crystal	symmetry	experimental value	functional	result
NaPa3O8	I4/mmm, #139	-	r2SCAN+rVV10	low-frequency dielectric constant 24.5
CsRbAu	Cmcm, #63	-	r2SCAN	lowest plasma frequency ω_p along any direction 1.76 eV; maximum plasma frequency over all directions 2.78 eV; RMS Fermi velocity v_F,rms 4.45 10⁵ m/s; resistivity–mean free path product 47.4 10⁻¹⁶ Ω m²; (ρλ)_min (best transport axis) 34.5 10⁻¹⁶ Ω m²; resistivity × electron MFP, worst axis 60.5 10⁻¹⁶ Ω m²
LuAlTeO6	P312, #149	-	r2SCAN+rVV10	cell volume per atom 11.4 A^3/atom
NaLi3S2	P21/m, #11	-	r2SCAN+rVV10	lowest exciton binding energy including phonon screening 0.0791 eV; lowest-exciton radius r_exc including lattice polarization 9.2 Å; phonon-screening-induced relative reduction in E_b of the lowest exciton 66 %; upper phonon energy cutoff capturing nine-tenths of the lattice contribution to screening 59 meV
Lu2O2Te	I4/mmm, #139	-	HSE06	theoretical energy band gap 1.24 eV
LiMgPdSn	F-43m, #216	-	PBEsol	E_f -0.61 eV atom⁻¹
LiCu2NbS4	P-42m, #111	-	r2SCAN+rVV10	minimum optical phonon frequency at q = 0 83 cm⁻¹; highest optical phonon frequency for q → 0 including the nonanalytic term 478 cm⁻¹
ZnAl2SiSe2	I-4m2, #119	-	r2SCAN+rVV10	total magnetic moment per atom 0.00 μ_B/atom
AlB2-type zirconium diboride	P6/mmm, #191	linear thermal expansion coefficient 5.9 10⁻⁶/K (along c, 300 K, high-temperature X-ray powder diffraction)	a learned potential, quasi-harmonic to first order, on a structure that the potential relaxed and DFT didn't	MLIP-predicted c-axis CTE at 300 K 5.6 ppm/K
ScMgPdAl	F-43m, #216	-	PBEsol	theoretical energy band gap 0.00 eV
Pb2PdMo2Se4	P-3m1	-	r2SCAN+rVV10	E_f -0.50 eV atom⁻¹
LaMg2I7	C2/m, #12	-	HSE06+D3	total magnetic moment per atom 0.00 μ_B/atom